As measured, PbAs2O6 (P-31m) has a density of 6.42 g/cm³ (288 K). DFT (r2SCAN) predicts that PbAs2O6 (space group P-31m) has a volumetric mass density of 6.55 g/cm3, a decomposition energy (negative if stable) of -74 meV atom⁻¹ and an atomization energy per atom of 4.21 eV/atom.

DFT (r2SCAN) predicts that NiPdSi2 (space group P21/m) has a rigidity modulus of 74 GPa and a tensile modulus of 193 GPa.

the study of a defect (r²SCAN+rVV10, against HSE06's band edges) predicts that H at an interstitial site (H_i) in BeSiSb2 (space group I-42d) has a defect formation energy for a midgap Fermi level, minimized over the allowed atomic chemical potentials of 1.86 eV.

r²SCAN+rVV10 gives a (0001)-oriented surface of Pb2Bi2Te5 (space group P-3m1) (another termination) a surface energy of 0.2 J/m^2.

DFT (r2SCAN) predicts that a (010)-oriented surface of BaYCuTe3 (space group Cmcm) has a surface energy of 0.5 J/m^2.

DFT (r2SCAN) predicts that the (041) surface of MnNi3Al4 (space group Cmmm) has a surface energy of 1.7 J/m^2.

r²SCAN+rVV10 gives a (001)-oriented surface of HgGaS2Cl (space group I-4) an ionisation energy I at the semilocal level of 8.08 eV and an electron affinity at the semilocal level of 6.23 eV.

DFT (r2SCAN) gives Ti11Ta7Sn9C12 (space group P31m) a volumetric mass density of 8.83 g/cm3, a decomposition energy (negative if stable) of 18 meV atom⁻¹ and a Fermi-level density of states of 0.40 per eV per atom.

r²SCAN+rVV10 predicts that the (001) surface of Cs2AgNbS4 (space group Fddd) (against: InP) (remark: about 0.6 eV less on a face of like energy) has an ionisation energy I at the semilocal level of 4.78 eV and an electron affinity at the semilocal level of 2.28 eV.

DFT (r2SCAN) predicts that Ca2MgN2 (space group Cmc21) has a bulk modulus B0 of 88 GPa.

the study of a defect in DD-RSH-CAM (with r²SCAN's lattice and size correction) predicts that K on Ba's site in Ba2GaNbO6 (space group Fm-3m) has a donor ionisation energy EC − ED calculated with DD-RSH-CAM of 4.93 eV, a DD-RSH-CAM acceptor transition level of the defect relative to the valence band maximum of 1.29 eV and a distance of the deepest charge transition level from the closer band edge, calculated with DD-RSH-CAM of 1.29 eV.

DFT (r2SCAN) gives the (0001) surface of Zr5As3O (space group P63/mcm) a work function of 3.0 eV.

Experimentally, CaAlSiN3 (Cmc21) has a density of 3.26 g/cm³ (Eu2+-activated phosphor). Experimentally, CaAlSiN3 (alloy, Cmc21) has a band gap of 5.0 eV. hybrid DFT (HSE06) gives calcium aluminum silicon nitride (space group Cc) a calculated min. direct gap of 4.77 eV, a volumetric mass density of 3.25 g/cm3 and a decomposition energy (negative if stable) of -18 meV atom⁻¹.

DFT (r2SCAN) predicts that Ba6SbO4(AsO4)3 (space group R3m) has a volumetric mass density of 5.61 g/cm3, a decomposition energy (negative if stable) of 22 meV atom⁻¹ and an atomization energy per atom of 5.12 eV/atom.

DFT (r2SCAN) gives Ni6Cd2TlSn2 (space group R-3m) a calculated bandgap of 0.0 eV.

DFT (r2SCAN) gives a (0001)-oriented surface of LiHgAl3Si3O12 (space group P-3) (on: cation) a H2O adsorption energy (ΔE_ads) at a cationic metal or metalloid center of -0.88 eV, a NH3 adsorption energy (ΔE_ads) at a cationic metal or metalloid center of -1.32 eV and a ΔΔE_ads(H2O − NH3) at a metal/metalloid ion site of 0.43 eV.

r²SCAN+rVV10 predicts that Ba2MgH6 (space group R-3m) has a volumetric mass density of 3.99 g/cm3, a decomposition energy (negative if stable) of 10 meV atom⁻¹ and an atomization energy per atom of 2.84 eV/atom.

r²SCAN+rVV10 gives CsGaC9Te2 (space group P21/c) a net magnetic moment μ of 0.0 μB/atom.

DFT (r2SCAN) gives Al4GeSe3 (space group P-3m1) a volumetric mass density of 3.42 g/cm3, a decomposition energy (negative if stable) of 126 meV atom⁻¹, an atomization energy per atom of 3.78 eV/atom and a Fermi-level density of states of 0.09 per eV per atom.

r²SCAN+rVV10 gives ordered In0.5Al0.5Te (space group P63mc) a rigidity modulus of 15 GPa and a tensile modulus of 37 GPa.

DFT (r2SCAN) predicts that LuCdZn2As3 (space group P-3m1) has a volumetric mass density of 6.91 g/cm3, an atomization energy per atom of 2.96 eV/atom and a Fermi-level density of states of 0.345 per eV per atom.

DFT (r2SCAN) predicts that a (11-22)-oriented surface of nickel monophosphide (space group P63/mmc) (spin-paired calculation) has a work function of 5.1 eV.

the study of adsorption in HSE06+D4 (starting from r²SCAN's structures) predicts that a (11-20)-oriented surface of CaCdHf2O6 (space group R-3) has a HSE06+D4 adsorption energy of fluorine of 0.10 eV.

r²SCAN+D4 gives Ta7S (space group P4/nmm) a rigidity modulus of 65 GPa and a tensile modulus of 165 GPa.

DFT (r2SCAN) gives a (001)-oriented surface of Rb2HfO2F2 (space group I4/mmm) a surface energy of 0.1 J/m^2.

DFT (r2SCAN) predicts that Sr7PtSn8O24 (space group P4mm) has a volume per atom of 13 Å³/atom.

r²SCANh predicts that Cu12Hg5BeIn12S30 (space group Cm) has a volume per atom of 22 Å³/atom.

r²SCAN+U+rVV10 gives a (101)-oriented surface of copper(I) perrhenate (space group Pnma) a surface energy of 0.5 J/m^2.

DFT (r2SCAN) gives Ir2ZnGe2 (space group P-4c2) a formation energy of -0.3 eV/atom.

DFT (r2SCAN) gives La3In5O12 (space group Ia-3d) an ion-clamped dielectric constant (r²SCAN) of 4.21.

hybrid DFT (HSE06) predicts that Sr3AlN3 (space group Cmce) has a calculated min. direct gap of 2.34 eV and a calculated band gap with SOC of 2.34 eV.

DFT (r2SCAN) predicts that Hf3(BO3)4 (space group I-43d) has a bulk modulus B0 of 86 GPa.